First-principles data

At the r²SCAN level, Ba2 H3 I1 O6 in P31m, #157 shows an electronic permittivity by r2SCAN of 3.36.
According to r²SCAN, Cs3PO4 in Pnma (remark: without LO-TO splitting) has a top optical phonon of 1013 cm-1.
According to r2SCAN, of the electrons alone, at long wavelengths, C2 Nb1 O4 in Cm, #8 has a birefringence of 0.273 and a refractive index of 2.052.
According to r²SCAN, N1 Sc2 in P-3m1, #164 has a net moment of 0.00 μB/atom.
According to r²SCAN, LaPdAl3 in I4mm has a volume of 20.4 Å³/atom.
At the r²SCAN level, Re2Al3Ge in P4mm shows a volume of 14.3 Å³/atom.
Measurements on PbClF (P4/nmm) find an optical gap of 4.59 eV (single crystal, transmission edge). According to DD-RSH-CAM with spin-orbit coupling, matlockite lead chlorofluoride has a computed band gap of 5.12 eV.
At the phonons alone in r2SCAN, at 300 K level, Ni1 Pt1 Zn2 in I4/mmm, #139 shows a mean free path of electrons at 300 K in r2SCAN of 28.6 nm.
According to r²SCAN, Cu2 H2 Pd1 in P-3m1, #164 has a volume of 9.2 Å³/atom.
At the r²SCAN level, Re2 Se4 W1 in P-1, #2 shows an electronic permittivity of 11.31, a lowest optical vibration of 85 cm⁻¹, a highest vibration at Γ, with the longitudinal shift of 291 cm⁻¹, a largest principal refractive index of 3.44 and a mean Born charge of W of 1.48 e.
At the DD-r2SCANH with spin-orbit coupling level, Cu1 Na1 S3 Ti1 in Pnma, #62 shows a computed band gap of 0.89 eV.
At the HSE06 level, stannous sulfate in C2/c, #15 shows a computed band gap of 4.79 eV.
At the r²SCAN level, ilmenite silver bismuthate shows an energy of formation of -0.66 eV/atom.
At the r²SCAN level, Cd1 Hg1 Pd2 in I4/mmm, #139 shows a density of 12.71 g/cm³, a cohesive energy of 2.79 eV/atom and a states at Fermi level of 0.235 per eV per atom.
According to HSE06, SrHgBi in P63mc has an energy of formation of -0.60 eV/atom.
At the r2SCAN+rVV10 level, GaAlSe3 in Cc shows a density-of-states mass of the electrons of 0.23 mₑ, an electron mass in the lightest direction of 0.18 mₑ, an electron mass in the heaviest direction of 0.28 mₑ, an electrons' distance to the next band at their edge of 0.36 eV, a density-of-states mass of the holes of 2.49 mₑ and a hole mass in the lightest direction of 0.52 mₑ.
At the HSE06, on the structure from r2SCAN level, SrSnO3 in Imma shows an electronic permittivity in HSE06 of 3.80.
When Sr2TiO4 (I4/mmm) is measured, the electronic permittivity is 4.5 (powder, infrared reflectivity fit). According to r2SCAN with independent particles and HSE06's gap, K2NiF4-type strontium orthotitanate has an electronic permittivity by independent particles of 4.21, a Abbe number of 24.1 and an absorption coefficient at 589 nm of 0.00 per μm.
At the r²SCAN level, Ni1 Pt2 Si1 in I4/mcm, #140 shows an energy of formation of -0.46 eV/atom.
According to HSE06, BaNiO3-type barium titanium sulfide has an energy of formation of -1.85 eV/atom.
At the r²SCAN level, ScClF2 in P4/mmm shows an energy of formation of -3.62 eV/atom.
In experiments on TaS2 (P63/mmc), the plasma energy is 2.98 eV (roughly, in the basal plane, from the integrated optical conductivity, on a single crystal). According to r2SCAN, from the optical spectrum, 2H-tantalum disulfide in P6<sub>3</sub>/mmc, #194 has a plasma energy of the free electrons of 3.11 eV.
According to r2SCAN+rVV10, Ag1 C2 I1 Lu4 in P-6m2, #187 has an energy of formation of -0.66 eV/atom.
At the r²SCAN level, Al1 Li1 Mg1 Pd1 in F-43m, #216 shows a net moment of 0.00 μB/atom.
At the r2SCAN+rVV10 level, Cd2 I3 In1 Te2 in P3m1, #156 shows a volume of 35.5 Å³/atom.
According to the Bethe-Salpeter equation (on r2SCAN's bands), Cl4 K1 Sb1 in P2/c, #13 has a binding energy of the lowest singlet exciton by the Bethe-Salpeter equation of 1.239 eV, a height of the first bright exciton above the lowest singlet of 73 meV, a total oscillator strength of the first bright exciton of 3.79 per nm³, a best-polarised oscillator strength of the first bright exciton of 11.4 per nm³ and a height of the lowest singlet exciton above the lowest triplet of 635.8 meV.
At the r2SCAN, of the electrons alone, at long wavelengths level, Bi1 Lu1 Mo1 O6 in Pca2<sub>1</sub>, #29 shows a refractive index of 2.250 and a birefringence of 0.054.
According to r²SCAN, SrCaGa2Si2 in P-6m2 has a density of 3.94 g/cm³, an energy above competing phases of 4 meV/atom, a cohesive energy of 3.69 eV/atom and a states at Fermi level of 0.39 per eV per atom.
At the r²SCAN level, Ba1 Cu2 in P6/mmm, #191 shows a density of 5.96 g/cm³, an energy above competing phases of 39 meV/atom, a cohesive energy of 3.26 eV/atom and a states at Fermi level of 0.44 per eV per atom.
According to PBEsol, of the electrons alone, at long wavelengths, Th2(CN2)N2 in Cmce has a refractive index of 2.598 and a birefringence of 0.325.
At the r²SCAN level, Ba3 O9 Tm2 U1 in C2/c, #15 (remark: 4f moments left out) shows a net moment of 0.00 μB/atom.
At the r²SCAN level, SrZnOSe in P63mc shows an electronic permittivity of 4.79, a lowest optical vibration at Γ of 54 cm⁻¹, a highest vibration at Γ, with the longitudinal shift of 604 cm⁻¹ and a mean frequency of the polar vibrations of 166 cm⁻¹.